Simulation summary

Calculations on the (11-3) surface of Ag5Ga2 (C2/c) with r2SCAN yield a work function of 4.39 eV.
With r2SCAN+rVV10, we obtain for Bi2O2(TeO3) (Aem2) (orbitals: Bi O Te) a share of Te p at the bottom of a free layer's empty states of 37 %.
Calculations on TbAsO4 (I41/amd) with r2SCAN+rVV10 yield a bulk modulus of 149 GPa.
Calculations on tetragonal Dy5GeSe4 (I4/m) with r2SCAN+rVV10 yield a density of 8.42 g/cm³, an energy above competing phases of 0 meV/atom and a states at Fermi level of 0.36 per eV per atom.
Calculations on CaThN2 (R-3m) with HSE06 yield a complexity factor of the electrons in HSE06 of 4, an electron mass in HSE06, in the lightest direction of 0.40 mₑ, an electron mass in HSE06, in the heaviest direction of 0.48 mₑ, an assured complexity factor of the electrons in HSE06 of 4, an assured density-of-states mass of the electrons in HSE06 of 1.13 mₑ and a least vertical distance from the electrons' band to the next, near its edge, in HSE06, up to 5 eV of 3.01 eV.
With r2SCAN, we obtain for hexagonal AlNi2Na (P63/mmc) a mean energy of a set of vacancies of 1.37 eV.
Calculations on rhombohedral IrKS2 (R-3m) with r2SCAN yield a shear modulus of 45 GPa and a Young's modulus of 113 GPa.
With the study of a defect in HSE06 (on r2SCAN+rVV10's structures), we obtain for a F monovacancy (V(F)) in PbFCl-type CaClF a defect's acceptor level by HSE06, above the valence-band top of 6.65 eV, a distance of the anion vacancy's deepest level from a band edge, by HSE06 of 1.86 eV and a defect's donor level by HSE06, below the conduction-band bottom of 1.86 eV.
Calculations on the (11-20) surface of LiPdCu (P3m1) with r2SCAN yield a work function of 3.94 eV.
Calculations on a (110)-oriented surface of tetragonal Al3Fe5B2 (P4/mbm) with r2SCAN yield a work function of 3.98 eV.
With r2SCAN+rVV10, we obtain for rhombohedral Hf7Ca2O16 (R-3) a shear modulus of 101 GPa and a Young's modulus of 259 GPa.
Calculations on triclinic Rh7Te10 (P-1) with r2SCAN yield a net magnetic moment of 0.00 μB per atom.
With r2SCAN, we obtain for monoclinic In2Cu2TeS3 (C2) a volume of 23.2 Å³ per atom.
With r2SCAN, we obtain for monoclinic GaHf2Si (P21/m) a density of 10.68 g/cm³, an energy above competing phases of -19 meV/atom, a cohesive energy of 5.81 eV/atom and a states at Fermi level of 0.38 per eV per atom.
Calculations on hexagonal Ba3IrC3N3 (P63/m) with HSE06 yield a formation energy of -0.68 eV per atom.
When PtLaGe (I41md) is measured, the bulk modulus is 144 GPa (tetragonal, non-centrosymmetric ordered alpha-ThSi2 type, 300 K, high-pressure synchrotron powder XRD). Calculations on tetragonal PtLaGe (I41md) with r2SCAN yield a bulk modulus of 108 GPa.
Calculations on tetragonal InSrP (P4/nmm) with r2SCAN+rVV10 yield a formation energy of -0.87 eV per atom.
With band alignment in G0W0 (on r2SCAN's bands), we obtain for a (10-14)-oriented surface of rhombohedral ScKO2 (R-3m) an ionisation energy by G0W0 at the most stable face of 5.59 eV and an electron affinity by G0W0 at the most stable face of -0.72 eV.
With r2SCAN, we obtain for a (211)-oriented surface of tetragonal SnAlCuS4 (P4122) (remark: may be polar) a surface energy of 0.60 J/m².
With r2SCAN, we obtain for a (40-1)-oriented surface of monoclinic Cu4Ba3Sb4 (C2/m) a work function of 2.89 eV.
Calculations on GdV2O4 (I41/amd) with r2SCAN+rVV10 yield a bulk modulus of 185 GPa.
With the study of a defect in HSE06 (with r2SCAN's lattice and size correction), we obtain for substitutional Ti on the Zn site (Ti(Zn)) in monoclinic Mo2ZnO7 (P21) a defect's donor level by HSE06, below the conduction-band bottom of 1.42 eV, a defect's acceptor level by HSE06, above the valence-band top of 4.42 eV and a defect's deepest level by HSE06, from the nearer band edge of 2.05 eV.
Calculations on trigonal MoSc2O6 (P321) with r2SCAN yield an electronic permittivity by r2SCAN of 5.39.
Calculations on monoclinic Bi2PbK2 (C2/m) with r2SCAN+rVV10 yield a volume of 37.8 Å³ per atom.
In the lab, Nb (phase not stated) shows a work function of 4.2 eV (polycrystal, Richardson value with fitted prefactor, thermionic emission). Calculations on a (221)-oriented surface of A15 Nb with r2SCAN yield a work function of 3.73 eV.
With r2SCAN, we obtain for monoclinic NbCoO4 (C2/m) a density of 5.10 g/cm³, an energy above competing phases of 38 meV/atom and a cohesive energy of 5.95 eV/atom.
With HSEsol, we obtain for monoclinic CuBaSe2 (P21/c) a calculated band gap of 1.17 eV.
With RPBE, we obtain for a (001)-oriented surface of orthorhombic Fe4Mn (Fmmm) an adsorption energy of O by RPBE of -1.48 eV, an adsorption energy of C by RPBE of 1.68 eV and an adsorption energy of C less that of O by RPBE of 3.163 eV.
Calculations on rhombohedral WMn3O6 (R-3) with r2SCAN yield a shear modulus of 47 GPa and a Young's modulus of 127 GPa.
Calculations on the (0001) surface of ScFeGe (P-62m) (slab: large) with RPBE yield an adsorption energy of H by RPBE of -1.124 eV.
With r2SCAN with spin-orbit coupling, we obtain for rhombohedral WScN3 (R3c) a spin splitting at the valence edge in r2SCAN of 35 meV, a spin splitting at the conduction edge in r2SCAN of 174 meV and a valley splitting of the valence edge in r2SCAN of 35 meV.
With a hydrogen-like model (on r2SCAN's band mass), we obtain for interstitial Mg in N-Nb2O5 (C2/m) (remark: a hydrogen-like estimate) a defect's donor level, below the conduction-band bottom of 0.00 eV and a defect's deepest level, from the nearer band edge of 0.01 eV.